First-principles data

Task: estimate the r2SCAN result for Rb2TaNbO6 in No. 25.
Answer: longest distance from Nb to its first shell of neighbours 2.243 Å

Task: estimate the HSE06@PBE result for high-temperature tetragonal niobium oxide phosphate.
Answer: calculated band gap 5.3 eV

Task: estimate the PBEsol result for Sc3BN4 in No. 12.
Answer: mean distance from the B site to its 6 nearest neighbours 2.077 Å

Q: What does r2SCAN give for BaPbZr2O6 in No. 99?
A: The mean electron mass is 0.54 electron masses.

Task: estimate the HSE06 result for Zn4TeSeS2 in Cm.
Answer: calculated smallest direct gap 1.962 eV

Task: estimate the PBEsol result for InGaAlAs3 in Cm (remark: without LO-TO splitting).
Answer: top optical phonon 347 cm⁻¹

Q: What does PET-OMat-S (machine-learned potential) give for Fe2TaNbO8 in Imm2 (remark: not the ground state; without LO-TO splitting)?
A: The top optical phonon is 805 cm⁻¹.

Task: estimate the LDA result for a sheet of NiO (+1.5% biaxial strain in its plane).
Answer: net moment 0.5 μB per atom

Q: What does GW (G₀W₀@PBE) give for Sn3S2Se4 in No. 146 (pressurized to 1 GPa)?
A: The calculated smallest direct gap is 1.290 eV.

Task: estimate the PBE result for Sr4As2O in No. 139.
Answer: elastic constant C33 87.86 GPa, elastic constant C44 28.34 GPa, Poisson's ratio (Hill average) 0.220, longitudinal speed of sound in a polycrystal 4.526 km/s, transverse speed of sound in a polycrystal 2.711 km/s and elastic Debye temperature 294.0 K

Q: What does PBE0@PBE give for K6Si2O7 in P21/c?
A: The calculated band gap is 6.1 eV.

Q: What does HSE06 give for LuScTaNbO8 in No. 3?
A: The calculated smallest direct gap is 5.313 eV.

Task: estimate the PBEsol result for delta′-dititanium nitride (pressurized to 7.5 GPa).
Answer: lattice constant a 4.067 Å, lattice constant c 8.630 Å, density 5.107 g/cm³, mean distance to the nearest neighbour 2.015 Å, shortest distance from Ti to its first shell of neighbours 2.015 Å and longest distance from Ti to its first shell of neighbours 2.038 Å
Experimentally, Ti2N (I41/amd) at ambient pressure has a = 4.149, c = 8.786 Å (powder neutron diffraction). Experimentally, Ti2N (P42/mnm) at ambient pressure has a density of 4.91 g/cm³ (X-ray density).

Q: What does PBEsol give for NbW3Si8 in Cmmm?
A: The density of states within about 0.4 eV of the Fermi level is 0.236 states/eV per atom.

Q: What does PBEsol give for AlFe3O6 in No. 146?
A: The energy of formation is -1.7 eV per atom.

Task: estimate the LDA result for lead monoxide in No. 64.
Answer: hole mass (harmonic mean over directions) 2.084 m_e

Task: estimate the PBEsol result for Y2GaN3 in No. 8.
Answer: density 5.286 g/cm³, mean distance to the nearest neighbour 2.087 Å, lattice constant a 12.33 Å, lattice constant b 3.590 Å, lattice constant c 8.285 Å and β of the conventional cell 97.29 °

Task: estimate the PBE result for AuCu9Ga2 in P3m1 (+1.6% biaxial strain in the (0001) plane).
Answer: lattice constant a 2.773 Å, lattice constant c 24.74 Å, density 9.157 g/cm³, mean distance to the nearest neighbour 2.585 Å, shortest distance from Au to its first shell of neighbours 2.773 Å and longest distance from Au to its first shell of neighbours 2.782 Å

Task: estimate the PBEsol result for LaAg2In in Fm-3m (+3% biaxial strain in the (110) plane).
Answer: density of states within about 0.2 eV of the Fermi level 0.417 states/eV per atom, mean Fermi velocity 5.690 10⁵ m/s, energy relative to the unstrained cell 11.27 meV/atom and mean in-plane stress, positive in tension 2.520 GPa

Q: What does PBE give for RuAg in No. 187?
A: The density of states within about 0.2 eV of the Fermi level is 1.262 states/eV per atom and the spin polarisation near the Fermi level is 6.13 %.

Task: estimate the r2SCAN result for InGa2P3 in I-4m2 (-3.6% uniaxial strain along [100], other dimensions held).
Answer: hole mass (harmonic mean over directions) 0.235 m_e, energy relative to the unstrained cell 14.36 meV/atom and uniaxial stress, positive in tension -5.986 GPa

Task: estimate the PET-OMat-S (machine-learned potential) result for HfCo2NiSi4 in No. 6.
Answer: lowest optical phonon at the zone centre (negative if imaginary) 83.22 cm⁻¹

Task: estimate the LDA result for wurtzite aluminium nitride in No. 186.
Answer: calculated band gap 4.6 eV
In experiments on it, the band gap is 6.2 eV (2H, direct).

Q: What does PBE give for cristobalite-type boron orthophosphate in No. 82 (under uniaxial strain of -1.5% in the [110] direction, other dimensions fixed)?
A: The calculated band gap is 7.3 eV.